crystal; symmetry; system; functional; remark; result; observed
ZnGaSnAs3; Imm2; -; PBEsol; without LO-TO splitting; highest zone-center phonon frequency 254 cm⁻¹; -
ZrIr2Co; P4/mmm; -2.4% biaxial strain in the (100) plane; r2SCAN; -; "density of states within about 0.2 eV of the Fermi level 0.788 states/eV per atom; mean Fermi velocity 4.243 10⁵ m/s; energy relative to the unstrained cell 24.00 meV/atom; mean in-plane stress, positive in tension -11.30 GPa"; -
MgIrZn2O6; R3; at 5 GPa; PBEsol; -; density of states within about 0.2 eV of the Fermi level 0.602 states/eV per atom; -
Ir7Hg; Fm-3m; -; PET-MAD-S 1.6 (machine-learned potential); -; volume 14.8 Å³ per atom; -
AgCuS; Cmcm; (001) in-plane biaxial strain of -1%; SevenNet-0 (machine-learned potential); -; volume 19.1 Å³ per atom; unstrained AgCuS (Cmcm): volume 18.00 Å³/atom (diffraction)
Ca; I4/mmm; -; r2SCAN+rVV10; -; calculated band gap 0.00 eV; Ca (fcc, Fm-3m): band gap 0 eV (a metal, no gap)
Y2Co2CAl2; C2/m; -; PBEsol; -; mean distance from the Al site to its 3 nearest neighbours 2.347 Å; -
LiYTi2O6; R3; uniaxial strain ε = +1% along [11-20]; PBEsol0; -; calculated band gap 5.47 eV; -
Pt5GaAs; P4/mmm; -; PBEsol; -; formation energy -0.37 eV per atom; -
Zr3Ru3Si2Ge; P-6; -; PBEsol+DMFT; -; calculated band gap 0.00 eV; -
C10H6Cl2N2S2; P-1; -; DD-r2SCANH; -; calculated band gap 4.78 eV; -
Ba2NbO4; I4/mmm; -; PBEsol; -; "density of states within about 0.2 eV of the Fermi level 0.378 states/eV per atom; shear modulus (Hill average) 54.37 GPa; Young's modulus (Hill average) 142.2 GPa; elastic constant C11 231.9 GPa; elastic constant C12 62.46 GPa; elastic constant C13 79.85 GPa"; -